An Au(Zn) center in Co1 La6 Zn2 in P-62m (1 in 6) was studied in DFT (PBEsol), where its DOS within ~0.4 eV of EF equals 1.174 states/eV per atom.
An As(Se) center (site 1 of 4) in S6 Se4 Sn3 Ti2 in P3m1 (1 in 12) was studied in r²SCAN+D3(BJ), where its theoretical electronic gap between occupied and empty levels equals 0.000 eV.
Within MS-B86bl, N3 P1 Si4 in C2/m (remark: doubtful: it includes the strain energy of another functional's geometry) is found to have a formation energy per atom of -0.32 eV atom⁻¹.
Na2PdZnO4 in P2/m was studied in DFT-LDA (remark: doubtful: it includes the strain energy of another functional's geometry), where its formation energy per atom equals -1.43 eV atom⁻¹.
Within MACE-MPA-0 (machine-learned potential), Ag2 In1 in Pnma is found to have a V/N of 19.5 Å³/atom.
Within SevenNet-l3i5 (machine-learned potential), ordered Nb4B2SnSe0.5S0.5 in Imm2 is found to have an isotropic aggregate VS of 2.495 km s⁻¹ and a Debye temperature ΘD from the average sound velocity of 331.5 K.
Within r2SCAN meta-GGA, paolovite (Pd2Sn) is found to have a cell length a of 5.703 Å, a unit-cell edge length b of 4.338 Å and a length of lattice vector c of 8.151 Å. Measurements on it find a = 5.662 Å (X-ray diffraction, on the paper's own axes).
A V(Ge)[0] center (site 1 of 3) in ordered Sn0.4Ge0.6S0.2Se0.8 in Cm (30-atom cell, from the pure elements) was studied in HSE06 hybrid DFT (remark: doubtful: it includes the strain energy of another functional's geometry), where its E_f equals -0.21 eV.
Within MS0, a Sn(Si) center in Rh1 Si1 V6 in Pm-3 (1 in 4) (remark: doubtful: it includes the strain energy of another functional's geometry) is found to have an energy of substitution of 1.08 eV.
Within rev-vdW-DF2, a Ga(Cu) center in Au1 Cu2 Pd6 Sn3 in Pmmm (25% Ga) is found to have a DOS within ~0.4 eV of EF of 0.439 states/eV per atom.
A Te(i)[0] center in Mo3 S6 Te2 Ti1 in P1 (24-atom cell, from the pure elements) was studied in MS1 (remark: doubtful: it includes the strain energy of another functional's geometry), where its E_f equals 3.24 eV.
Within r²SCAN+D3(BJ), Hf3Ta2S5Se5 in P3m1 is found to have a cell length a of 3.586 Å and a length of lattice vector c of 30.27 Å.
Within r2SCAN meta-GGA, a V(Se)[0] center (5-fold site) in Ca1 Se4 Y2 in P2/m (28-atom cell) is found to have a theoretical largest energy gap near the Fermi level of 1.286 eV and a theoretical electronic gap between occupied and empty levels of 0.256 eV.
Al substituting for Ti in NiAs-type TiSe in P63/mmc (1 in 18) was studied in PET-OMat-S (machine-learned potential), where its energy of substitution equals 2.08 eV.
Within r2SCAN meta-GGA, a Cd(Li) center in zinc-blende LiCl (1 in 27) is found to have a total spin moment ms of the cell of 1 μ_B and a largest on-site spin moment of 0.367 μ_B.
Within DFT (PBEsol), the Au2 V3 (110) surface in I4/mmm (4.3 Å film) is found to have a theoretical band gap of 0.00 eV.
ZrTiCo2Ni12 in I4/mmm was studied in DFT (PBEsol), where its net spin moment equals 0.44 Bohr magnetons per atom.
Fr1 K2 Nb1 O4 in I-42m was studied in PET-MAD-S 1.6 (machine-learned potential) (remark: without LO-TO splitting), where its highest phonon wavenumber at q = 0 (without LO–TO splitting) equals 780 cm^-1.
Within LAK, a N(C) center (site 2 of 2) in C3 Ge1 Si4 in Pmm2 (16.7% N) is found to have a DOS within ~0.4 eV of EF of 0.129 states/eV per atom.
Within optB86b-vdW, the TiSi2-type RuAl2 (001) surface (6.6 Å film) (remark: doubtful: it includes the strain energy of another functional's geometry) is found to have a surface energy σ of 2.15 J/m^2.
Within DFT (PBEsol), the (110) surface of V3PN in Cmcm (5.9 Å film) is found to have a DOS within ~0.2 eV of EF of 0.820 states/eV per atom.
Within PBEsol+DMFT, a neutral P-on-Fe antisite in Ta4FeP in P4/mcc (24-atom cell) is found to have a maximum dynamically screened moment of a d shell in the paramagnetic state of 0.217 μ_B and a maximum instantaneous local moment of a d shell of 1.735 μ_B.
the Au1 In1 Pd2 Sn2 (10-10) surface in P-3m1 (15.9 Å film) was studied in r²SCAN+SOC (remark: doubtful: the cells may differ in a second way, such as a distortion that only some of them made, so their differences needn't come from the stated change), where its work function φ equals 4.69 eV.
the Ag1 Cu1 Hg1 S4 Si1 (100) surface in I-4 (8.3 Å film) was studied in HSE06 hybrid DFT, where its theoretical lowest direct bandgap equals 0.702 eV.
Within r2SCAN meta-GGA, Ca3 Ga3 Ge2 Pd1 in P31m is found to have a cell length a of 6.960 Å and a length of lattice vector c of 4.350 Å.
A neutral Mg vacancy in MgLaZnIn2 in I-4m2 (25-atom cell, from the pure elements) was studied in r²SCAN+SOC (remark: doubtful: it includes the strain energy of another functional's geometry), where its E_f equals 0.60 eV.
A V(Yb)[0] center in Ge2 Mn2 Yb1 in I4/mmm (25-atom cell) was studied in DFT (PBEsol), where its average displacement of first-nearest-neighbor atoms away from the defect site equals -0.009 Å and its largest host-atom relaxation distance equals 0.062 Å.
ordered Y6PbAs3.5Sb3.5 in P-1 (close pair) was studied in OFR2 (remark: doubtful: it includes the strain energy of another functional's geometry), where its pair interaction energy E_int (negative values indicate attraction) equals -0.059 eV.
Within DFT (PBEsol), a V(Sc)[0] center (site 2 of 2) in ordered Sc0.8In0.2N in R-3m (30-atom cell, from the pure elements) is found to have an E_f of 9.44 eV.
Within HSE06 hybrid DFT, Cl substituting for F in Na2SnF6 in P-31m (1 in 36) is found to have a cell length a of 5.540 Å, a length of lattice vector c of 4.809 Å, an avg. dopant–NN distance of 2.361 Å and an atomic volume change ΔΩ/Ω0 of 2.318 %.
A Se(Na)[0] center in Ba1 Na2 Se4 Si1 in I-42m (32-atom cell) was studied in HSE06 hybrid DFT, where its theoretical largest energy gap near the Fermi level equals 1.149 eV, its theoretical electronic gap between occupied and empty levels equals 0.000 eV, its total spin moment ms of the cell equals 1 μ_B and its largest on-site spin moment equals 0.552 μ_B.
Within HSE06 hybrid DFT, the Cs5 Cu1 Sb2 (11-20) surface in R-3m (6.3 Å film) is found to have a mean NN distance of 3.178 Å, a geometric slab thickness excluding atomic radii of 3.950 Å and a shortest interatomic contact of 2.510 Å.